First-principles data

Fe₅Ti₃ (space group Im3̄m) was studied in PBEsol, where its electronic density of states near the Fermi level (within about 0.2 eV) equals 0.651 states/eV per atom, its DOS spin polarization near EF equals 40.38 % and its maximum spin magnetic moment on a single atom equals 2.396 μB. Within PBE0@PBE, ordered SnS₁.₅Se₀.₅ (space group P3m1) (+1% biaxial strain in the (0001) plane) is found to have a computed minimum direct band gap of 2.637 eV. O₆SSn₃ (space group Cmcm) (at 2 GPa) was studied in rSCAN, where its computed bandgap equals 2.4 eV. Experimentally, Zr0.5Ti0.5O2 (alloy, Pbcn) has a band gap of 3.65 eV (diffuse reflectance at room temperature). Within GW (G₀W₀@PBE), ordered Zr₀.₅Ti₀.₅O₂ (space group Pc) is found to have a computed minimum direct band gap of 4.761 eV. IrMn (space group P4/mmm) (-1.2% biaxial strain in the (001) plane) was studied in LDA, where its total magnetic moment per atom equals 0.0 μ_B/atom. Within HSE06@PBE, Li6NBr3 (space group I4/m) (-4.5% uniaxial strain along [100], other dimensions held) is found to have a computed bandgap of 3.5 eV. Within optB88-vdW, MgAg (space group Pm-3m) (on the lattice of YAg) is found to have a computed bandgap of 0.0 eV. Within PBE, A15 Nb3Si (space group Pm-3n) (at 4 GPa) is found to have an electronic density of states near the Fermi level (within about 0.2 eV) of 1.311 states/eV per atom. Within PBE+D3(BJ), an atomically thin sheet of CdO (-1.2% biaxial strain in its plane) is found to have an E_vac − E_VBM of 3.8 eV. TaNb3As2Bi2 (space group Cm) was studied in PET-OMat-S (machine-learned potential), where its bulk elastic modulus equals 131 GPa. HfN₅Nb₂Ta₂ (space group I4mm) was studied in PBEsol, where its heat of formation equals -1.3 eV per atom. Fe5Pt3Ni2 (space group P4/mmm) (-4.5% biaxial strain in the (100) plane) was studied in PBEsol (remark: doubtful), where its E_strain equals 75.38 meV/atom. Experiment gives Si0.5Ge0.5 (diamond-type random alloy, Fd-3m) a highest zone-centre phonon of 490 cm⁻¹ (film, 300 K, Raman scattering). Within r2SCAN, zinc-blende SiGe (space group F-43m) (+1% biaxial strain in the (001) plane) (remark: without LO-TO splitting) is found to have a maximum zone-center phonon frequency (no LO-TO splitting) of 410 1/cm. Within r2SCAN, Cl₄CuGa (space group P2/m) (remark: doubtful) is found to have a harmonic average of the effective mass of holes over crystal directions of 5.392 m₀. Measurements on NaS2Y (R-3m) find an optical gap of 4.01 eV (at room temperature, from photoluminescence excitation spectra, on an Eu-doped single crystal). NaS₂Y (space group R3̄m) was studied in PBE0@PBE, where its computed bandgap equals 4.1 eV. In the lab, unstrained CSi (zincblende, F-43m) shows an electron mass of 0.31 m_e. 3C-CSi (space group F4̄3m) (+2.4% uniaxial strain along [001], other dimensions held) was studied in PBEsol, where its conduction-band effective mass equals 0.29 m₀.